Calculated properties

HSE06+D3 predicts that ScHf(CN2)2N (#5) has a formation energy per atom of -0.93 eV/atom.

r2SCAN+U gives FeScRuO5 (#26) a formation energy per atom of -2.14 eV/atom.

DFT (r2SCAN) gives La4Zn5P (#10) a formation energy per atom of -0.63 eV/atom.

r2SCAN+rVV10 predicts that LaVP2 (P4/nmm) has a formation energy per atom of -1.14 eV/atom.

r2SCAN+U gives PtTiF4 (#51) a formation energy per atom of -2.56 eV/atom.

In the lab, CaTiO3 (Pnma) shows a formation enthalpy of -1661 kJ/mol (298 K, Kubaschewski's thermochemical tables). B3LYP predicts that calcium titanium trioxide (#148) has a formation energy per atom of -3.43 eV/atom.

Experimentally, MnO2 (P42/mnm) has a formation enthalpy of -520.03 kJ/mol (pyrolusite, 298 K). hybrid DFT (HSE06) predicts that β-manganese(IV) oxide has a formation energy per atom of -1.63 eV/atom.

DFT (r2SCAN) predicts that Ta2Os3IrAl2 (Pn-3m) has a formation energy per atom of -0.63 eV/atom.